First-principles data

- MnFeCo3Ni3 [P4mm], +4.5% uniaxial strain along [001], other dimensions held: PBEsol (remark: doubtful) spin polarisation near the Fermi level -20.99 %, energy relative to the unstrained cell 15.39 meV/atom
- ZrS₂, isolated sheet: PET-MAD-S 1.6 (machine-learned potential) lowest optical phonon at the zone centre (negative if imaginary) 164.1 cm⁻¹
- Li5AgCl6 [C2/m]: HSE06@PBE calculated band gap 5.37 eV
- IrMn [P4/mmm], biaxial ε∥ = +2.4%, (001) plane: PBEsol lattice constant a 2.728 Å, lattice constant c 3.504 Å, density 15.74 g/cm³, mean distance to the nearest neighbour 2.606 Å, shortest distance from Ir to its first shell of neighbours 2.606 Å, longest distance from Ir to its first shell of neighbours 2.728 Å [observed: unstrained IrMn (P4/mmm): a = 2.726, c = 3.643 Å (diffraction)]
- TaSiC2 [R3m], -1.6% uniaxial strain along [1-100]: PBE density of states within about 0.2 eV of the Fermi level 0.399 states/eV per atom, mean Fermi velocity 3.565 10⁵ m/s, energy relative to the unstrained cell 3.614 meV/atom, uniaxial stress, positive in tension -5.361 GPa
- CdO [Fm-3m]: MS2 (remark: doubtful: it includes the strain energy of another functional's geometry) formation energy -1.02 eV per atom [observed: formation enthalpy -254.6 kJ/mol (cubic, 293 K)]
- YNbO₄ [P2₁/c], biaxial ε∥ = -1.5%, (100) plane: PBEsol calculated band gap 2.22 eV [observed: unstrained YNbO4 (C2/c): band gap 4.4 eV (transmittance)]
- MnFeNi [I4mm]: revTPSS (remark: doubtful) density of states within about 0.2 eV of the Fermi level 1.111 states/eV per atom, mean Fermi velocity 2.837 10⁵ m/s, spin polarisation near the Fermi level -17.73 %, largest spin moment on one atom 1.929 μB
- Sr₂RuSnO₆ [I4/m], biaxial ε∥ = -1.6%, (001) plane: MACE-MPA-0 (machine-learned potential) energy relative to the unstrained cell 4.944 meV/atom, mean in-plane stress, positive in tension -3.877 GPa
- Be₃Zn₃S₄Se₂ [Cm]: HSE06@PBE calculated smallest direct gap 3.955 eV
- SrCaZr₂O₆ [P4/mmm]: LDA+U (remark: doubtful) hole mass (harmonic mean over directions) 1.218 m_e
- Sn₃PO₄F₃ [R3]: PBE volume 18.9 Å³ per atom [observed: volume 17.34 Å³/atom (diffraction)]
- Sb [Fm-3m]: PBE density 7.370 g/cm³, mean distance to the nearest neighbour 3.385 Å, lattice constant a 4.788 Å, mean distance from the Sb site to its 12 nearest neighbours 3.385 Å [observed: a = 4.61 Å (diffraction); Sb (trigonal, R-3m): density 6.62 g/cm³ (293 K)]
- W2MoGeSi5 [Cm], +1% biaxial strain in the (100) plane: r²SCAN density of states within about 0.2 eV of the Fermi level 0.079 states/eV per atom, energy relative to the unstrained cell 4.527 meV/atom, mean in-plane stress, positive in tension 5.304 GPa
- BaPbSn₂O₆ [Amm2], biaxial ε∥ = +0.8%, (001) plane: vdW-DF-C09 energy relative to the unstrained cell 1.547 meV/atom, mean in-plane stress, positive in tension 2.140 GPa
- ZrSnS2Se2, sheet: WC density of states within about 0.2 eV of the Fermi level 0.162 states/eV per atom